Calculated properties

With r²SCAN, we obtain for Na2ZnF4 (P2/c) a volume of 13.5 Å³/atom.

With r²SCAN, we obtain for Co$_{4}$KSe$_{4}$ (I4/mmm) a volume of 20.8 Å³/atom.

Calculations on Sn$_{2}$InPd (Cmce) with r²SCAN yield a volume of 22.6 Å³/atom.

With r2SCAN+rVV10, we obtain for LaLi$_{2}$As$_{2}$ (P4/nmm) a volume of 19.3 Å³/atom.

With PBE, we obtain for Sr2MnP2 (Ibam) a volume of 24.9 Å³/atom.

With r²SCAN, we obtain for ZnSrCl$_{4}$ (I4$_{1}$/a) a volume of 25.4 Å³/atom.

Calculations on Co$_{3}$Y$_{2}$Ge$_{5}$ (Ibam) with r²SCAN yield a volume of 16.1 Å³/atom.

Calculations on CsLaF4 (P4mm) with r2SCAN+rVV10 yield a volume of 18.1 Å³/atom.

With r2SCAN+rVV10, we obtain for Hg$_{3}$AsSe$_{4}$Cl (P6$_{3}$mc) a volume of 26.7 Å³/atom.

With PBE, we obtain for ScKSe$_{2}$ (R-3m) a volume of 26.5 Å³/atom.

With r2SCAN+rVV10, we obtain for delafossite silver chromium dioxide a volume of 11.8 Å³/atom. In experiments on it, the volume is 11.90 Å³/atom (diffraction).

With r²SCAN, we obtain for MnRb$_{2}$S$_{6}$ (R-3) a volume of 23.0 Å³/atom.

Calculations on Fe$_{5}$V$_{2}$ (P6/mmm) with r²SCAN yield a volume of 12.6 Å³/atom.

With r2SCAN+rVV10, we obtain for RuNiK$_{2}$H$_{6}$ (Fm-3m) a volume of 10.0 Å³/atom.

With r2SCANh, we obtain for K3ZnPH2 (Imm2, No. 44) a volume of 26.2 Å³/atom.

With r²SCAN, we obtain for La4Cu3MoO12 (Pmmn) a volume of 14.9 Å³/atom. As measured, La4Cu3MoO12 (Pm) has a volume of 14.90 Å³/atom (153 K, diffraction).